Rb3Ta2AsS11 (Cc): theory against experiment

### Band gap
| source | value | notes |
|---|---|---|
| GGA-PBEsol | 1.76 eV | calculated |
| r²SCAN | 2.14 eV | calculated |
| vdW-DF-cx | 1.77 eV | calculated |
| r²SCAN+D3 | 2.13 eV | calculated |
| GGA-PBE | 1.87 eV | calculated |
| LC-ωPBE, on the r²SCAN+rVV10 structure | 7.70 eV | calculated |
| optB88-vdW | 1.78 eV | calculated |
| revTPSS | 2.02 eV | calculated |
| PBEsol with ACBN0's U's, on the r²SCAN+rVV10 structure | 2.27 eV | calculated |
| HSE06 | 2.85 eV | calculated |
| rVV10 | 1.75 eV | calculated |
| MS2 | 2.26 eV | calculated |
| PBE0, on the r²SCAN+rVV10 structure | 3.49 eV | calculated |
| r²SCANh | 2.79 eV | calculated |
| expt. | 2.21 eV | optical gap, powder, electronic absorption spectroscopy |

### Volume
| source | value | notes |
|---|---|---|
| BEEF-vdW | 28.72 Å³/atom | calculated |
| HSE06 | 28.13 Å³/atom | calculated |
| vdW-DF2 | 28.64 Å³/atom | calculated |
| rev-vdW-DF2 | 25.86 Å³/atom | calculated |
| GGA-PBE | 28.69 Å³/atom | calculated |
| LDA | 23.92 Å³/atom | calculated |
| vdW-DF-cx | 25.52 Å³/atom | calculated |
| optB86b-vdW | 25.73 Å³/atom | calculated |
| r²SCAN+rVV10 | 25.83 Å³/atom | calculated |
| optB88-vdW | 26.18 Å³/atom | calculated |
| GGA-PBEsol | 25.77 Å³/atom | calculated |
| r²SCAN | 27.15 Å³/atom | calculated |
| PBE0 | 28.07 Å³/atom | calculated |
| B3LYP | 30.34 Å³/atom | calculated |
| expt. | 25.67 Å³/atom | 100 K, diffraction |